Li2CaBeN2 (space group P21) by r2SCAN => average volume per atom 10.9 Å3/atom
rubidium lithium hafnium oxide RbLiHfO3 (space group C2/m) by r²SCANh => average volume per atom 15.5 Å3/atom
Sm2Mg3Cd (space group P4/mmm) by r2SCAN => average volume per atom 26.4 Å3/atom
Y3Rh4Si4 (space group I-43m) by r2SCAN => average volume per atom 18.3 Å3/atom
U3Ni3Sb4 (space group I-43d) by r²SCAN+rVV10 => average volume per atom 20.7 Å3/atom
FeSnF7 (space group Cmc21) by PBE => average volume per atom 16.2 Å3/atom
Ca2(CN2)I2 (space group C2/m) by r²SCAN+rVV10 => average volume per atom 25.4 Å3/atom
Cs2AsBrCl4 (space group I4mm) by r²SCAN+rVV10 => average volume per atom 34.1 Å3/atom
gallium tin bromide Ga2SnBr8 (space group C2/m) by optB86b-vdW => average volume per atom 33.8 Å3/atom
Zn(OH)2·H2O (space group Pna21) by r²SCAN+rVV10 => average volume per atom 8.1 Å3/atom
NaSrHfNbO6 (space group F-43m) by r2SCAN => average volume per atom 13.2 Å3/atom
Cu2CdSiSe4 (space group Pmn21) by r²SCAN+rVV10 => average volume per atom 22.1 Å3/atom
HfFeRh2 (space group Fm-3m) by r2SCAN => average volume per atom 15.2 Å3/atom
hexagonal lanthanum(III) phosphate by PBE => average volume per atom 16.6 Å3/atom; vs experimental value: LaPO4 (P21/c): volume 12.66 Å³/atom (diffraction)
strontium lead telluride SrPbTe2 (space group R-3m) by rev-vdW-DF2 => average volume per atom 36.0 Å3/atom
potassium copper hydride KCuH2 (space group I4/mcm) by r2SCAN => average volume per atom 15.6 Å3/atom
KTiIO6 (space group P312) by PBE => average volume per atom 15.9 Å3/atom
LiAgTe2F10 (space group C2/c) by r²SCAN+D4 => average volume per atom 14.0 Å3/atom
BaPbZr2O6 (space group R3) by HSE06 => average volume per atom 14.7 Å3/atom
intermetallic Co3Rh (space group P63/mmc) by r2SCAN => average volume per atom 11.7 Å3/atom
KNiCl3 (space group R-3c) by r²SCAN+U+rVV10 => average volume per atom 21.9 Å3/atom; vs experimental value: KNiCl3 (P63cm): volume 23.80 Å³/atom (diffraction)
tantalum oxide Ta2O3 (space group R-3) by r2SCAN => average volume per atom 13.6 Å3/atom
NaMnHO (space group I212121) by r2SCAN => average volume per atom 13.0 Å3/atom
cesium sodium thulium oxide Cs2NaTmO3 (space group C2/m) by r2SCAN => average volume per atom 22.0 Å3/atom
Cd3SbI3 (space group Pmm2) by r²SCAN+rVV10 => average volume per atom 38.9 Å3/atom
PH5Cl4 (space group Cm) by r²SCAN+D4 => average volume per atom 17.7 Å3/atom
cadmoselite (cadmium(II) selenide) by r²SCAN+rVV10 => average volume per atom 28.4 Å3/atom; vs experimental value: volume 28.05 Å³/atom (diffraction)
Al7CrO10(OH)4 (space group P1) by r²SCAN+U => average volume per atom 7.7 Å3/atom
cerium cadmium fluoride CeCdF6 (space group P21/m) by r²SCAN+U => average volume per atom 12.7 Å3/atom
YNiAl4Ge2 (space group R-3m) by r2SCAN => average volume per atom 18.4 Å3/atom
sodium tantalum nitride NaTaN2 (space group R-3m) by r²SCANh => average volume per atom 11.8 Å3/atom
sodium copper niobium oxide NaCu3Nb4O12 (space group Im-3) by r2SCAN => average volume per atom 11.0 Å3/atom